Within optB88-vdW, In₂SeS (space group P3m1, No. 156) is found to have a volume per atom of 29.2 Å^3/atom. GaAl₄Sb₅ (space group R3m, No. 160) was studied in MACE-MPA-0+D3(BJ) (machine-learned potential), where its volume per atom equals 28.9 Å^3/atom. In₂AlAs₂Sb (space group Imm2, No. 44) was studied in r²SCAN, where its volume per atom equals 28.7 Å^3/atom. Within GGA-PBEsol, rock salt hafnium(IV) carbide (space group Fm3̄m, No. 225) is found to have a volume per atom of 12.2 Å^3/atom. SiGe3 (space group P3m1) was studied in rev-vdW-DF2, where its volume per atom equals 23.1 Å^3/atom. Within revPBE, Li₂BiNbO₆ (space group R3, No. 146) is found to have a volume per atom of 11.9 Å^3/atom. Si₂Ge₃C₃ (space group R3m, No. 160) was studied in GGA-PBE, where its volume per atom equals 14.1 Å^3/atom. LaMnFeIr₂As₁₂ (space group P1̄, No. 2) was studied in GGA-PBEsol, where its volume per atom equals 17.8 Å^3/atom. Within GGA-PBE, Zr₂PtNiSn₂ (space group R3m, No. 160) is found to have a volume per atom of 20.7 Å^3/atom. Within MACE-MPA-0 (machine-learned potential), ThAl3 (space group P63/mmc) is found to have a volume per atom of 21.0 Å^3/atom. Within GGA-PBE, La₂YLuO₆ (space group P3m1, No. 156) is found to have a volume per atom of 15.1 Å^3/atom. Within PET-OMat-S (machine-learned potential), Fe2CoNiAl4 (space group P4/mmm) is found to have a volume per atom of 11.7 Å^3/atom. MgZnO2 (space group R-3m) was studied in MACE-MPA-0+D3(BJ) (machine-learned potential), where its volume per atom equals 9.6 Å^3/atom. Within PET-MAD-S 1.6 (machine-learned potential), ScGa₂YN₄ (space group P4̄2m, No. 111) is found to have a volume per atom of 13.7 Å^3/atom. Within PET-OMAD-S (machine-learned potential), InGaN₂ (space group Cm, No. 8) is found to have a volume per atom of 13.3 Å^3/atom. Ta₃Pb (space group Pm3̄n, No. 223) was studied in PET-OMat-S (machine-learned potential), where its volume per atom equals 19.4 Å^3/atom. epsilon-Cu3Sn (space group Pmmn) was studied in GGA-PBEsol, where its volume per atom equals 13.9 Å^3/atom. As measured, it has a volume of 14.05 Å³/atom (diffraction). Cs₂SnI₃Cl₃ (space group Fmm2, No. 42) was studied in PET-OMat-S (machine-learned potential), where its volume per atom equals 42.8 Å^3/atom. Within PET-OMAD-S (machine-learned potential), InAl3As2Sb2 (space group Pm) is found to have a volume per atom of 27.1 Å^3/atom. Within PET-OMat-S (machine-learned potential), InGaNSb (space group R3m, No. 160) is found to have a volume per atom of 22.4 Å^3/atom. Within SevenNet-l3i5 (machine-learned potential), C11b Cr2Al (space group I4/mmm) is found to have a volume per atom of 12.6 Å^3/atom. Within GGA-PBE, marcasite LiO2 (space group Pnnm) is found to have a volume per atom of 8.9 Å^3/atom. Experiment gives it a volume of 9.61 Å³/atom (diffraction). Within GGA-PBE, InB₂N₃ (space group Cm, No. 8) is found to have a volume per atom of 11.1 Å^3/atom. Within GGA-PBE, elemental silicon is found to have a volume per atom of 20.4 Å^3/atom. In the lab, it shows a volume of 20.02 Å³/atom (diffraction). Within GGA-PBEsol, Fe3Ni2 (space group Immm) is found to have a volume per atom of 10.9 Å^3/atom. Th2SiGeO8 (space group I-4m2) was studied in MACE-MPA-0 (machine-learned potential), where its volume per atom equals 14.2 Å^3/atom. MnP-type nickel monosilicide (space group Pnma, No. 62) was studied in GGA-PBE, where its volume per atom equals 12.2 Å^3/atom. As measured, it has a volume of 12.15 Å³/atom (diffraction). cadmium(II) telluride was studied in r²SCAN, where its volume per atom equals 35.0 Å^3/atom. In the lab, it shows a volume of 34.01 Å³/atom (diffraction). Mg8ZnCdO10 (space group C2/m) was studied in GGA-PBEsol, where its volume per atom equals 9.8 Å^3/atom. Within MACE-MPA-0+D3(BJ) (machine-learned potential), Be2Mg3O5 (space group Imm2) is found to have a volume per atom of 9.6 Å^3/atom. Within GGA-PBE, LiFeP (space group P4/nmm, No. 129) is found to have a volume per atom of 13.3 Å^3/atom. rock salt thorium monoarsenide was studied in PET-MAD-S 1.6 (machine-learned potential), where its volume per atom equals 27.2 Å^3/atom. In the lab, it shows a volume of 26.62 Å³/atom (diffraction).